Calculated properties

compound & space group & system & functional & result & experiment \\
\hline
HfZr$_2$S$_6$ & C2/m, monoclinic & - & r2SCAN+D3(BJ) & lattice parameter a 13.29 Å; cell parameter along the b axis 3.654 Å; c 8.616 Å; ρ 4.532 g/cm³; mean NN distance 2.546 Å; angle β between the conventional lattice vectors a and c 104.3 deg & - \\
Fe$_{14}$CoCd & Cmmm, orthorhombic & +1.2% biaxial strain parallel to (001) & r2SCAN meta-GGA & lattice parameter a 5.897 Å; cell parameter along the b axis 8.352 Å; c 8.037 Å; ρ 7.998 g/cm³; mean NN distance 2.459 Å; minimum first-shell coordination distance d$_{min}$ of Fe 2.390 Å & - \\
UO$_2$Br & Cmcm, orthorhombic & ε_[100] = +2.4%, uniaxial & rVV10 & lattice parameter a 4.269 Å; cell parameter along the b axis 20.07 Å; c 4.015 Å; ρ 6.758 g/cm³; mean NN distance 2.358 Å; minimum first-shell coordination distance d$_{min}$ of Br 2.979 Å & UO2Br (Cmcm): a = 4.106, b = 20.2, c = 3.98 Å (diffraction, on the paper's own axes) \\
Li$_5$NBr$_2$ & Immm, orthorhombic & - & HSE06 hybrid DFT & lattice parameter a 3.883 Å; cell parameter along the b axis 6.018 Å; c 11.73 Å; ρ 2.527 g/cm³; mean NN distance 2.101 Å & a = 6.024, b = 11.796, c = 3.907 Å (powder X-ray diffraction, on the paper's own axes) \\